DFT results

When an iron dopant on a vanadium site (site 2 of 2) in V4AuC2S (space group P-6m2, no. 187) (1 out of 16) is calculated with HSE, the substitution energy is 3.23 eV.

When the (100) surface of Ti4Mo intermetallic (space group I4/m, no. 87) (t_film = 10.7 Å) is calculated with r²SCAN, the mean distance to the nearest neighbour is 2.639 Å, the distance between the film's outermost nuclei is 9.634 Å and the shortest distance between two atoms is 2.579 Å.

When a neutral sulfur-site vacancy (next to 4 In) in magnesium tin indium sulfide MgSnIn4S8 (space group R3m, no. 160) (28-atom cell, μi = μi(pure element)) is calculated with r²SCAN, the defect formation energy is 2.18 eV.

When a (100)-oriented slab of Pt2Al intermetallic (about 11 Å thick, with palladium in place of the outermost platinum) is calculated with HSE, the work function is 4.35 eV.

We ran r2SCAN+D3(BJ) on an isolated sheet of AgHS (space group Aem2, no. 39) (layer count 2) and found that its height between the outermost atoms is 10.21 Å and its mean spacing of the layers is 5.893 Å.

When Nb4VSn2 intermetallic (space group R-3m, no. 166) is calculated with SevenNet-0 (machine-learned potential), the volume is 18.7 Å³ per atom.

When a neutral chlorine-site vacancy in ordered ZrBr2.5Cl0.5 (space group Amm2, no. 38) (32-atom supercell) is calculated with HSE06+D3(BJ) (remark: doubtful), the calculated widest gap near the Fermi level is 0.228 eV.

When CaTl3 intermetallic (space group Pm-3m, no. 221) is calculated with mBEEF, the calculated band gap is 0.00 eV. As measured, CaTl3 (Pm-3m) has a band gap of 0 eV (a metal, no gap).

We ran HSE12 on the (110) surface of Sr2Ca (space group I4/mmm) (11.6 Å film) (remark: doubtful: it includes the strain energy of another functional's geometry) and found that its surface energy is 0.36 J/m².

We ran GGA-PBEsol on the lanthanum copper oxide La3CuO6 (space group P2/m, no. 10) and found that its energy of formation is -2.78 eV per atom.

We ran r²SCAN on the (10-10) surface of ThPtAl intermetallic (space group P-62m, no. 189) (t_film = 18.7 Å) and found that its density of states within about 0.2 eV of the Fermi level is 0.519 states/eV per atom.

When a neutral palladium antisite on the gallium site (4-fold site) in SrPdAuGa2 intermetallic (space group Cmme, no. 67) (30-atom cell, μi = μi(pure element)) is calculated with MACE-MPA-0 (machine-learned potential), the defect formation energy is 0.08 eV.

We ran HSE on the (110) surface of Ti4MnRh3 intermetallic (space group P4/mmm, no. 123) (t_film = 6.3 Å) and found that its work function is 4.35 eV.

We ran GGA-PBEsol on an arsenic dopant on a lead site (9-fold site) in strontium lead fluoride Sr5Pb3F (space group Fmmm, no. 69) (1 out of 12) and found that its substitution energy is -1.21 eV.

When the yttrium molybdenum nitride YMoN3 (space group P2_1/m, no. 11) is calculated with HISS, the calculated band gap is 2.79 eV.

We ran MACE-MPA-0 (machine-learned potential) on ordered YbNi2As0.5P1.5 (space group Amm2, no. 38) and found that its transverse speed of sound in a polycrystal is 2.631 km/s and its elastic Debye temperature is 357.5 K.

We ran r²SCAN on a neutral iodine-site vacancy in TiI2O7 (space group Cmc2_1, no. 36) (40-atom supercell) and found that its mean outward shift of the defect site's first shell of neighbours is -0.743 Å and its largest shift of a host atom is 2.041 Å.

We ran HSE on the (100) surface of Nb2WMo4 intermetallic (space group Fmm2, no. 42) (t_film = 6.3 Å) and found that its work function is 3.67 eV.

We ran HSE12 on a gold dopant on a silver site in HfZrAg intermetallic (space group P4/nmm, no. 129) (1 out of 8) and found that its density of states within about 0.4 eV of the Fermi level is 0.664 states/eV per atom.

When BaSr3N2FBr (space group P2/m) is calculated with HSE, the volume is 22.9 Å³ per atom.

We ran r²SCAN on a neutral gallium antisite on the arsenic site (site 5 of 7) in ordered Ga0.875Al0.125As0.875Sb0.125 (space group R3m, no. 160) (48-atom supercell) and found that its mean outward shift of the defect site's first shell of neighbours is -0.016 Å and its largest shift of a host atom is 0.053 Å.

When WSSe (space group Pnnm, no. 58) is calculated with rev-vdW-DF2, the calculated widest gap near the Fermi level is 0.918 eV and the calculated gap between filled and empty levels is 0.918 eV. In experiments on WSSe (P3m1), the optical gap is 1.89 eV (film, 1 layer, 4 K, reflectance contrast and photoluminescence).

We ran PET-OMat-S (machine-learned potential) on a neutral Ge vacancy in Au4ZnGe (space group Fddd) (36-atom cell, from the pure elements) (remark: doubtful: it relaxed to a cell whose proportions differ from the given one's by over 8%) and found that its defect formation energy is 0.47 eV.

We ran GGA-PBEsol on Zn substituting for Si in Hf2Si (space group I4/mcm) (1 in 8) and found that its density of states within about 0.4 eV of the Fermi level is 0.622 states/eV per atom.